Simulation summary

Mg15V2O18 (C2/m) by r2SCAN+U -> maximum magnetic moment on an individual atom 1.51 μB, magnetisation μ<sub>0M</sub> 0.00 T, energy by which FM order is favored over the best competing order -48 meV per magnetic atom
tetragonal TiVO<sub>4</sub> (P-42<sub>1</sub>m, No. 113) by r2SCAN+U -> maximum magnetic moment on an individual atom 0.82 μB, magnetisation μ<sub>0M</sub> 0.00 T, energy by which FM order is favored over the best competing order -1 meV per magnetic atom
RbNb4O10 (P-1) by DFT-r2SCAN (remark: the magnetic order is undecided) -> maximum magnetic moment on an individual atom 0.11 μB, magnetisation μ<sub>0M</sub> 0.04 T, magnitude of the spin polarisation of the Fermi-level density of states 41 %, energy by which FM order is favored over the best competing order 3 meV per magnetic atom
triclinic copper metavanadate (P-1, No. 2) by r2SCAN+U+rVV10 -> maximum magnetic moment on an individual atom 0.68 μB, magnetisation μ<sub>0M</sub> 0.00 T, energy by which FM order is favored over the best competing order -7 meV per magnetic atom; vs expt.: CuV2O6 (triclinic, P-1): ordered moment 0.72 μB (for Cu, 0 K, powder neutron diffraction with NMR extrapolation)
NiIr2Pt6 (Immm) by DFT-r2SCAN -> maximum magnetic moment on an individual atom 1.13 μB, magnetisation μ<sub>0M</sub> 0.28 T, magnitude of the spin polarisation of the Fermi-level density of states 24 %, energy by which FM order is favored over the best competing order 8 meV per magnetic atom
Sr15Fe2Ti8O35 (C2/c) by DFT-r2SCAN (remark: the magnetic order is undecided) -> maximum magnetic moment on an individual atom 3.21 μB, magnetisation μ<sub>0M</sub> 0.12 T
cubic NaDyCu<sub>6</sub>O<sub>8</sub> (Pm-3, No. 200) by r2SCAN+U (remark: 4f moments left out) -> maximum magnetic moment on an individual atom 0.59 μB, magnetisation μ<sub>0M</sub> 0.00 T, energy by which FM order is favored over the best competing order -71 meV per magnetic atom
cubic CmAs (Fm-3m, No. 225) by DFT-r2SCAN -> maximum magnetic moment on an individual atom 6.81 μB, magnetisation μ<sub>0M</sub> 1.56 T, magnitude of the spin polarisation of the Fermi-level density of states 86 %, energy by which FM order is favored over the best competing order 14.4 meV per magnetic atom
orthorhombic Zr<sub>4</sub>Mn<sub>3</sub>Fe<sub>3</sub>Co<sub>2</sub> (Amm2, No. 38) by DFT-r2SCAN -> maximum magnetic moment on an individual atom 3.12 μB, magnetisation μ<sub>0M</sub> 0.94 T, magnitude of the spin polarisation of the Fermi-level density of states 19 %, energy by which FM order is favored over the best competing order 33 meV per magnetic atom
triclinic Mg<sub>7</sub>MnScGa<sub>8</sub>Al<sub>7</sub>O<sub>32</sub> (P1, No. 1) by DFT-r2SCAN (remark: the magnetic order is undecided) -> maximum magnetic moment on an individual atom 3.93 μB
orthorhombic TaNiGa (Imma, No. 74) by DFT-r2SCAN -> maximum magnetic moment on an individual atom 0.12 μB, magnetisation μ<sub>0M</sub> 0.06 T, magnitude of the spin polarisation of the Fermi-level density of states 23 %
pseudobrookite ferric titanate by r2SCAN+U -> maximum magnetic moment on an individual atom 3.90 μB, magnetisation μ<sub>0M</sub> 0.00 T, energy by which FM order is favored over the best competing order -116 meV per magnetic atom
monoclinic VMoO<sub>2</sub> (Pc, No. 7) by r2SCAN+U -> maximum magnetic moment on an individual atom 2.03 μB, magnetisation μ<sub>0M</sub> 0.00 T, energy by which FM order is favored over the best competing order -341 meV per magnetic atom
Ge2NbN4 (P63/mmc) by DFT-r2SCAN (remark: the magnetic order is undecided) -> maximum magnetic moment on an individual atom 0.38 μB, magnetisation μ<sub>0M</sub> 0.13 T, magnitude of the spin polarisation of the Fermi-level density of states 68 %, energy by which FM order is favored over the best competing order 1 meV per magnetic atom
cubic Ta<sub>3</sub>Co<sub>2</sub>Si (Fd-3m, No. 227) by DFT-r2SCAN -> maximum magnetic moment on an individual atom 1.06 μB, magnetisation μ<sub>0M</sub> 0.28 T, magnitude of the spin polarisation of the Fermi-level density of states 10 %, energy by which FM order is favored over the best competing order 7 meV per magnetic atom
hexagonal LaNi<sub>2</sub> (P6/mmm, No. 191) by DFT-r2SCAN -> maximum magnetic moment on an individual atom 0.42 μB, magnetisation μ<sub>0M</sub> 0.00 T, magnitude of the spin polarisation of the Fermi-level density of states 0.00 %, energy by which FM order is favored over the best competing order -6 meV per magnetic atom
Os3IrAl5Si (P4mm) by DFT-r2SCAN (remark: the magnetic order is undecided) -> maximum magnetic moment on an individual atom 0.12 μB, magnetisation μ<sub>0M</sub> 0.01 T, magnitude of the spin polarisation of the Fermi-level density of states 28 %, energy by which FM order is favored over the best competing order 1.8 meV per magnetic atom
rhombohedral BaPd<sub>7</sub>ClF<sub>15</sub> (R3, No. 146) by r2SCAN0 -> maximum magnetic moment on an individual atom 1.55 μB, magnetisation μ<sub>0M</sub> 0.07 T, energy by which FM order is favored over the best competing order -37 meV per magnetic atom
cubic Sc<sub>3</sub>ZnC (Pm-3m, No. 221) by DFT-r2SCAN -> maximum magnetic moment on an individual atom 0.15 μB, magnetisation μ<sub>0M</sub> 0.11 T, magnitude of the spin polarisation of the Fermi-level density of states 52 %, energy by which FM order is favored over the best competing order 12 meV per magnetic atom
tetragonal uranium trialuminide (I4/mmm, No. 139) by DFT-r2SCAN -> maximum magnetic moment on an individual atom 2.42 μB, magnetisation μ<sub>0M</sub> 0.00 T, magnitude of the spin polarisation of the Fermi-level density of states 0.00 %, energy by which FM order is favored over the best competing order -129 meV per magnetic atom
YCu2O4 (C2/c) by DFT-HSE06 -> maximum magnetic moment on an individual atom 0.71 μB, magnetisation μ<sub>0M</sub> 0.00 T, energy by which FM order is favored over the best competing order -2 meV per magnetic atom
Th3MnSi5 (P-62m) by DFT-r2SCAN -> maximum magnetic moment on an individual atom 3.05 μB, magnetisation μ<sub>0M</sub> 0.00 T, magnitude of the spin polarisation of the Fermi-level density of states 0.00 %, energy by which FM order is favored over the best competing order -9 meV per magnetic atom
orthorhombic ThTc<sub>2</sub>B<sub>2</sub> (Fddd, No. 70) by DFT-r2SCAN (remark: the magnetic order is undecided) -> maximum magnetic moment on an individual atom 0.20 μB, magnetisation μ<sub>0M</sub> 0.08 T, magnitude of the spin polarisation of the Fermi-level density of states 23 %, energy by which FM order is favored over the best competing order 2 meV per magnetic atom
rhombohedral BaBi<sub>2</sub>Ru<sub>8</sub>O<sub>24</sub> (R-3, No. 148) by r2SCAN+rVV10 -> maximum magnetic moment on an individual atom 1.35 μB, magnetisation μ<sub>0M</sub> 0.00 T
tetragonal TaNiB<sub>2</sub> (I4<sub>1</sub>/amd, No. 141) by DFT-r2SCAN (remark: the magnetic order is undecided) -> maximum magnetic moment on an individual atom 0.45 μB, magnetisation μ<sub>0M</sub> 0.00 T, magnitude of the spin polarisation of the Fermi-level density of states 0.00 %, energy by which FM order is favored over the best competing order -1 meV per magnetic atom
monoclinic NbB<sub>3</sub>O<sub>6</sub> (Pm, No. 6) by DFT-r2SCAN -> maximum magnetic moment on an individual atom 0.61 μB, magnetisation μ<sub>0M</sub> 0.00 T, energy by which FM order is favored over the best competing order -19 meV per magnetic atom
orthorhombic WCrNi<sub>2</sub>P<sub>4</sub> (Pmmn, No. 59) by DFT-r2SCAN -> maximum magnetic moment on an individual atom 1.50 μB, magnetisation μ<sub>0M</sub> 0.00 T, magnitude of the spin polarisation of the Fermi-level density of states 0.00 %, energy by which FM order is favored over the best competing order -12.3 meV per magnetic atom
NiSc₈In₂₂TcS₄₈ (R3) by DFT-r2SCAN (remark: the magnetic order is undecided) -> maximum magnetic moment on an individual atom 1.95 μB, magnetisation μ<sub>0M</sub> 0.00 T, energy by which FM order is favored over the best competing order -45 meV per magnetic atom
Fe4O5 (Cmcm) by r2SCAN+U -> maximum magnetic moment on an individual atom 3.89 μB, magnetisation μ<sub>0M</sub> 0.00 T, energy by which FM order is favored over the best competing order -93 meV per magnetic atom
triclinic CuIn<sub>4</sub>SbF<sub>20</sub> (P-1, No. 2) by HSE06+D3 (remark: the magnetic order is undecided) -> maximum magnetic moment on an individual atom 1.28 μB, magnetisation μ<sub>0M</sub> 0.00 T, energy by which FM order is favored over the best competing order -134 meV per magnetic atom
Ba2Fe2O5 (P63/mmc) by r2SCAN+U -> maximum magnetic moment on an individual atom 3.94 μB, magnetisation μ<sub>0M</sub> 0.00 T, energy by which FM order is favored over the best competing order -292 meV per magnetic atom; vs expt.: BaFeO2.5 (monoclinic vacancy-ordered perovskite, P21/c): ordered moment 3.8 μB (for Fe, 300 K, neutron powder diffraction)
Li₂RbTe (R3m) by r2SCAN+rVV10 -> maximum magnetic moment on an individual atom 0.07 μB, magnetisation μ<sub>0M</sub> 0.00 T, magnitude of the spin polarisation of the Fermi-level density of states 0.00 %